Computed values

| compound | space group | case | method | remark | result | experimental value |
|---|---|---|---|---|---|---|
| Li12Ge2S5 | R-3m | - | HSE06 with spin-orbit coupling | - | Rashba contribution to the spin texture at the conduction band edge (HSE06) 0.00 %; valley splitting Δv of the valence band edge at the HSE06 level 0.000 meV; HSE06 lowest direct band gap minus fundamental band gap, both including spin–orbit coupling 0.37 eV | - |
| Si3N4 | P2/m | - | DFT (r2SCAN) | - | bulk elastic modulus 172 GPa | Si3N4 (P63/m): bulk modulus 270 GPa (equation of state) |
| BiAlB2O6 | R-3c | - | DFT (r2SCAN) | - | mass density 5.75 g/cm³; energy relative to competing phases 10 meV per atom; energy of cohesion 5.98 eV per atom | - |
| Nb2AgF12 | P-1 | - | r²SCAN+rVV10 | - | bulk elastic modulus 22 GPa | - |
| Zn4Mg2Ca2As2Te3Se2 | R3m | neutral Te vacancy, μ_Te at the Te-rich limit | r²SCAN+rVV10 | - | formation energy E_f 3.83 eV | - |
| AlNi9Si2 | P-3m1 | - | DFT (r2SCAN) | - | bulk elastic modulus 228 GPa | - |
| Ba2Y2Sc6In4O3 | I-4m2 | - | DFT (r2SCAN) | - | mass density 5.22 g/cm³; energy relative to competing phases 45 meV per atom; energy of cohesion 4.67 eV per atom; N(EF) 0.32 per eV per atom | - |
| Al2Ir5NiSc6CsTe2 | P-4m2 | - | DFT (r2SCAN) | - | rigidity modulus 41 GPa; E 101 GPa | - |
| Pt2Ba2Li2Cs | I4/mmm | - | r²SCAN+rVV10 | the magnetic order is undecided | total magnetic moment per atom 0.03 μ_B/atom | - |
| GaMg2Lu3Ge2O12 | I41/a | - | hybrid DFT (HSE06) | - | calculated smallest direct gap 5.00 eV | - |
| NaMgBi | P-62m | face: (0 0 1) | r²SCAN, with faces that a learned potential relaxed and DFT didn't | - | 5 nm particle formation energy from slabs optimized with a machine learning potential rather than DFT -0.338 eV per atom | - |
| pyrochlore Ta2Ca2O7 | - | - | r²SCAN, Reuss's bound at 300 K | - | BR (300 K, r2SCAN) 159.1 GPa | - |